DFT results

| compound | symmetry | system | method | remark | result | observed |
|---|---|---|---|---|---|---|
| Hf2MoSi2 | P4/mbm | - | r2SCAN, harmonic | - | r2SCAN frequency of the lowest optical mode at Γ (negative values denote imaginary frequencies) 60 cm-1; largest vibrational wavenumber at the Brillouin-zone centre (r2SCAN, LO shift omitted) 465 cm-1; softest cell-doubling zone-boundary phonon in r2SCAN (imaginary frequencies given as negative) 68 cm-1; wavenumber of the largest imaginary mode at the r²SCAN level (written as negative, 0 if absent) 0 cm-1; highest frequency in the r²SCAN phonon dispersion 465 cm-1; r2SCAN phonon frequency averaged over all modes 233 cm-1 | - |
| Y4N3 | R-3m | - | PBEsol, for its lowest face | - | surface formation energy per unit area 1.13 J/m²; work function 2.41 eV | - |
| Bi2O6S | C2/c, monoclinic | - | r2SCAN | - | crystal density 7.69 g/cc; E_hull (compound itself excluded from the hull) -46 meV atom⁻¹; cohesive energy per atom 4.18 eV per atom | - |
| Ti2GeSi | P2_1/m, monoclinic | interstitial neon atom | r2SCAN | - | binding energy for single-Ne insertion -5.89 eV; relaxation volume of one Ne interstitial 16.3 Å3; total magnetic moment of the cell with one extra Ne atom relative to the pristine cell 0.00 μB | - |
| Ir3U | Pm-3m, cubic | - | r2SCAN | the magnetic order is undecided | total magnetic moment per atom 0.13 μB per atom | - |
| ZnO | F-43m | - | r2SCAN | - | V/N 11.8 Å³/atom | ZnO (P63mc): volume 11.90 Å³/atom (293 K, diffraction) |
| Hf2ON2 | P1, triclinic | interstitial silver atom | r2SCAN, against HSE06's band edges | - | donor ionization energy 0.45 eV; acceptor level above the VBM 2.66 eV; deepest defect transition level, from the nearer of the VBM and CBM 0.53 eV | - |
| PdSb2 | Pa-3 | - | r2SCAN+rVV10 | - | V/N 22.8 Å³/atom | volume 22.45 Å³/atom (diffraction) |
| Cd8Mg8Te3Se12S | C2, monoclinic | (011) surface plane | r2SCAN | - | surface energy γ 0.41 J/m² | - |
| TmNiSi2 | Cmcm | - | r2SCAN | - | ΔHf -0.86 eV per atom | - |
| In2Mg6Sr | P4/mmm, tetragonal | (112) surface plane | r2SCAN | - | adsorption energy of intact NH3 (r²SCAN) -0.80 eV | - |
| Pd7Mn | Fm-3m, cubic | - | r2SCAN | - | V/N 14.9 Å³/atom | - |
| Cu3Th | Cmcm, orthorhombic | - | r2SCAN | - | V/N 16.9 Å³/atom | - |
| Re3Se4Cl | P-1, triclinic | - | HSE06 | - | theoretical bandgap 1.71 eV | optical gap 1.48 eV (photoluminescence) |
| V12Ge3P | Pmmm | - | r2SCAN | - | V/N 13.0 Å³/atom | - |
| GaPt3La2Si4 | P-4m2, tetragonal | (100) surface plane | r2SCAN | on the LaPtGaSi2 side of (100), with the saddle 0.43 eV below the gas | r2SCAN H2S(g) dissociative chemisorption barrier 0.00 eV | - |